Simulation summary

When a neutral He interstitial in LaAgCuZn3 in P-6m2 (36-atom cell, from the pure elements) is calculated with BEEF-vdW (remark: doubtful: it includes the strain energy of another functional's geometry), the E_f is 1.37 eV.
When the (100) surface of CdHg4Se2Te3 in I-4m2 (6.8 Å film) is calculated with DFT-PBEsol, the E_surf is 0.22 J m⁻².
When a (100)-oriented surface of Hf2Al in I4/mcm, no. 140 (10.1 Å thick layer) is calculated with DFT-r2SCAN, the work function Φ is 3.23 eV.
We ran DFT-r2SCAN on CaPd4Ga6 in P-6m2 and found that its cell parameter a is 7.339 Å and its unit-cell edge length c is 4.008 Å.
We ran DFT (LDA) on a neutral Ga vacancy (site 3 of 6) in InGa6P5As2 in R3m (42-atom cell, from the pure elements) (remark: doubtful: it includes the strain energy of another functional's geometry) and found that its E_f is 2.08 eV.
We ran r2SCANh on As substituting for S (site 5 of 6) in Zn4S3Te in Cm (1 in 12) (remark: doubtful: the k-mesh, or the interpolation on it, may be too coarse) and found that its calculated maximum bandgap in the neighbourhood of the Fermi energy is 1.275 eV, its total magnetization of the cell is 0.000 Bohr magnetons and its maximum site-projected spin moment is 0.000 Bohr magnetons.
We ran DFT-PBEsol on a (110)-oriented surface of TiAuZn2 in F-43m, no. 216 (8.8 Å thick layer) and found that its density of states N(E) averaged over approximately EF ± 0.2 eV is 0.626 states/eV per atom.
When NaLi2Nb3Rh3In3 in Imm2, no. 44 is calculated with TM (remark: doubtful: it includes the strain energy of another functional's geometry), the heat of formation is -0.26 eV per atom.
When a neutral Ag-on-Pd antisite defect (AgPd) (site 4 of 4) in Pt2Pd9Ag in P4/mmm, no. 123 (24-site supercell, all Δμ = 0 relative to the elemental phases) is calculated with r2SCAN-L (remark: doubtful: it includes the strain energy of another functional's geometry), the E_f is -0.02 eV.
When a neutral Te-on-S antisite (site 1 of 7) in Nb2W2S7Te in P3m1 (36-atom cell, from the pure elements) is calculated with HSE06+D3(BJ) (remark: doubtful: it includes the strain energy of another functional's geometry), the E_f is 1.16 eV.
When a neutral Ir-on-Ti antisite defect (IrTi) in Ti2Ir2NiCuAl2 in P-4m2, no. 115 (32-site supercell, all Δμ = 0 relative to the elemental phases) is calculated with r2SCAN+rVV10, the E_f is 1.88 eV.
We ran r2SCAN+D3(BJ)-ATM on Ag substituting for Ti (site 1 of 2) in hexagonal BaTiO3 in P63/mmc (1 in 6) and found that its total magnetization of the cell is 1 Bohr magnetons and its maximum site-projected spin moment is 0.393 Bohr magnetons.
We ran DFT (LDA) on a Ga substitutional on Cd (GaCd) in CdSnP2 chalcopyrite (substitution level 1/8) and found that its calculated maximum bandgap in the neighbourhood of the Fermi energy is 0.339 eV and its calculated E_gap (HOMO-LUMO) is 0.000 eV. Experiment gives undoped CdSnP2 (chalcopyrite, I-42d) a band gap of 1.17 eV (direct, lowest interband transition A).
We ran DFT-PBEsol on YPt2Ni3 in P6/mmm, no. 191 and found that its density of states N(E) averaged over approximately EF ± 0.4 eV is 1.031 states/eV per atom, its near-EF spin polarization is -14.85 %, its shear modulus (VRH average) is 82.32 GPa, its aggregate Young's modulus Y (VRH) is 215.1 GPa, its maximum site-projected spin moment is 0.290 Bohr magnetons and its ν_VRH is 0.306.
When a neutral S vacancy (site 2 of 5) in CdZn4S5 in Cm (30-atom cell) is calculated with DFT-PBEsol, the calculated maximum bandgap in the neighbourhood of the Fermi energy is 1.942 eV and the calculated E_gap (HOMO-LUMO) is 1.942 eV. Experiment gives CdZn4S5 (alloy, F-43m) a band gap of 3.25 eV (film, 190 nm, optical absorption).
When a neutral missing Si atom (VSi) (site 2 of 3) in Fe4AlSi3 in P4/mmm, no. 123 (32-site supercell, all Δμ = 0 relative to the elemental phases) is calculated with DFT-HSE06 (remark: doubtful: it includes the strain energy of another functional's geometry), the E_f is 5.27 eV.
When ordered Mg0.5Zn0.25Cd0.25Te0.25Se0.75 in Cm, no. 8 is calculated with DFT-PBEsol, the conduction-band effective mass is 0.11 m_0.
We ran r2SCAN+D3(BJ) on an Y substitutional on Pt (YPt) in 1T-PtSe2 in P-3m1, no. 164 (substitution level 1/9) (remark: doubtful) and found that its substitution energy is -2.52 eV.
When an Ir substitutional on Ca (IrCa) in CaSnO3 in R-3, no. 148 (substitution level 1/8) is calculated with MS-PBEl, the calculated E_gap (HOMO-LUMO) is 0.000 eV.
We ran DFT-HSE06 on a Sn substitutional on Si (SnSi) (site 2 of 4) in ordered Ge0.6Si0.4 in Imm2, no. 44 (substitution level 1/20) and found that its substitution energy is 0.31 eV.
When a (110)-oriented surface of HfPtNiIn in F-43m, no. 216 (9.0 Å thick layer) is calculated with DFT-r2SCAN, the average nearest-neighbor distance is 2.655 Å, the slab thickness d between the centres of the outermost atoms is 7.241 Å and the minimum nearest-neighbour distance is 2.591 Å.
When V5Al2 in C2/m is calculated with DFT-PBEsol, the heat of formation is -0.13 eV per atom.
We ran HSE06+D3 on a sheet of Te2O3F2 in P-1 (1 layer) and found that its calculated direct band gap is 4.977 eV.
When a Cd substitutional on Ta (CdTa) in Ta2Si in I4/mcm, no. 140 (substitution level 1/16) is calculated with MS-PBEl (remark: doubtful: it includes the strain energy of another functional's geometry), the substitution energy is 2.35 eV.